First-principles data

calcium iodide (No. 164) by HSE06 => theoretical band gap 4.5 eV; vs measured: band gap = 6.0 eV
KH₄F₅ (No. 88) by HSE06 => theoretical least direct gap 10.05 eV
{Y12}[Al5Ga3](Al7Ga5)O48:Ce by PBEsol => lattice constant of the host 12.096 Å
1.15 µm of Ga4As3P, doped to 1e15 cm⁻³ by PBEsol => energy above the binaries 6.2 meV per atom
LiOH (P213) by r2SCAN => density 1.73 g/cm³, energy above competing phases 56 meV/atom, cohesive energy 3.84 eV/atom; vs measured: LiOH (P4/nmm): density = 1.46 g/cm³, cohesive energy = 266.48 kcal/mol (single crystal, atomization enthalpy at 298.15 K)
Rb₁₄Si₃O₁₃ (No. 173) by a learned potential, on a structure that the potential relaxed and DFT didn't => volume by a learned potential, on a structure that it relaxed and DFT didn't 22.07 Å³ per atom, formation energy by a learned potential, on a structure that it relaxed and DFT didn't -2.030 eV per atom, energy above rivals by a learned potential, on a structure that it relaxed and DFT didn't 101 meV per atom
half-Heusler yttrium platinum bismuthide by r²SCAN+rVV10 => volume 25 Å³ per atom
olivine-type Mg₂SnSe₄ by the study of doping limits (r²SCAN+rVV10, against HSE06's band edges) => p-type doping limit above the valence-band top 0.57 eV, n-type doping limit below the conduction-band bottom 0.34 eV
Tl₅TeI₃ (No. 1) by G0W0 from r²SCAN => theoretical band gap by G0W0 2.30 eV
Rh₆PbGe₃Sb (No. 187) by r2SCAN => volume 16 Å³ per atom
iron mononitride (No. 216) by r2SCAN => density 5.30 g/cm³, energy above competing phases -106 meV/atom, cohesive energy 4.88 eV/atom
NaLiTiF6 (P312) by r²SCAN+rVV10 => volume 12 Å³ per atom
Ca₂AuSi (No. 38), (001) surface by r2SCAN => surface energy 0.6 J/m²
LaGaBr₆ (No. 3) by HSE06 => theoretical band gap 4.1 eV
ZnTe doped to 10^16.9 cm⁻³ with lithium and grown at 650 °C with the anion chemical potential a fraction 1 of the way from the anion-poor to the anion-rich limit by VASP (PBEsol with hybrid band edges) => log10 of the holes per cm³ 16.94, acceptor level 0.0447 eV, log10 of the compensating charge per cm³ 14.87, supersaturation -0.661 eV
Gd₅Ni₂ (No. 15) by r2SCAN => density 8.17 g/cm³, energy above competing phases 1 meV/atom, cohesive energy 4.38 eV/atom, states at Fermi level 0.91 per eV per atom
GaAs doped with germanium to 2×10¹⁶ cm⁻³ and strained by +0.6% by VASP (r²SCAN) => binding energy 24.7 meV, rms radius 3.82 nm, freeze-out temperature 94.5 K
MgPdAs (No. 216) by r2SCAN => volume 18 Å³ per atom
B2 ScPt (No. 221) by r²SCAN+rVV10 => volume 18 Å³ per atom; vs measured: volume = 17.45 Å³/atom (diffraction)
Li₅NBr₂ (No. 71) by r2SCAN => magnetic moment 0.0 μB per atom
rubidium aluminum molybdate (No. 147) by r2SCAN => density 3.63 g/cm³, energy above competing phases -20 meV/atom, cohesive energy 5.64 eV/atom
KNaBa2V2O8 (P-3m1) by HSE06 => theoretical least direct gap 5.44 eV
Bi2CuFeO6 (R3), neutral O vacancy, O-rich by r²SCAN+U => formation energy 1.3 eV
rock-salt AgF (Fm-3m) by r2SCAN => density 7.07 g/cm³, energy above competing phases 9 meV/atom, cohesive energy 3.01 eV/atom; vs measured: density = 7.076 g/cm³ (293 K), cohesive energy = 135.5 kcal/mol (NaCl type)